DFT-LDA gives ordered Ge0.25Si0.75 [R3m] (under biaxial strain of +1.5% in the (0001) plane, other dimensions fixed) (remark: without LO-TO splitting) a highest Γ-point phonon frequency of 484 cm-1. In the lab, Ge0.25Si0.75 (diamond-type random alloy, Fd-3m) shows a highest zone-centre phonon of 502 cm⁻¹ (film, 300 K, Raman scattering). DFT (PBE) gives Pt8In2Bi [P4/mmm] an average volume per atom of 18 A^3/atom.